DFT results

[DFT (PBE)] elemental lead (Pb) [Fm-3m]: longitudinal speed of sound = 2.25 km/s, transverse speed of sound = 1.01 km/s, Debye temperature = 106 K; vs expt.: longitudinal speed of sound 2.25 km/s, transverse speed of sound 690 m/s (298 K, rolled), Debye temperature 86 K (fcc)
[r²SCAN+D4] orthorhombic lead hafnium oxide [Pbam]: bulk modulus = 139 GPa; vs expt.: bulk modulus 142 GPa (orthorhombic perovskite)
[HSEsol] Ag2 Lu1 [I4/mmm]: lattice constant a = 3.612 Å, lattice constant c = 9.092 Å; vs expt.: a = 3.628, c = 9.113 Å (MoSi2 type)
[r²SCAN+D4] β-pyrochlore CsOs2O6: longitudinal speed of sound = 5.82 km/s, transverse speed of sound = 3.38 km/s, Debye temperature = 458 K; vs expt.: Debye temperature 232 K (β-pyrochlore)
[PBE0] SrGa2O4 [P21/c]: lattice constant a = 8.404 Å, lattice constant b = 9.015 Å, lattice constant c = 10.714 Å, cell angle β = 94.12 degrees
[B3LYP] Cs2 Sb1 [Pnma]: volume = 54.0 Å³ per atom; vs expt.: volume 46.27 Å³/atom (diffraction)
[DFT-LDA] Cu2 La1 [P6/mmm]: volume = 19.1 Å³ per atom; vs expt.: volume 20.76 Å³/atom (diffraction)
[DFT (PBEsol)] Bi2 Cd1 S4 [C2/m]: lattice constant a = 13.012 Å, lattice constant b = 3.963 Å, lattice constant c = 14.487 Å, cell angle β = 116.24 degrees; vs expt.: a = 13.12, b = 3.986, c = 14.623 Å (single crystal, 296.2 K, single-crystal X-ray diffraction, on the paper's own axes)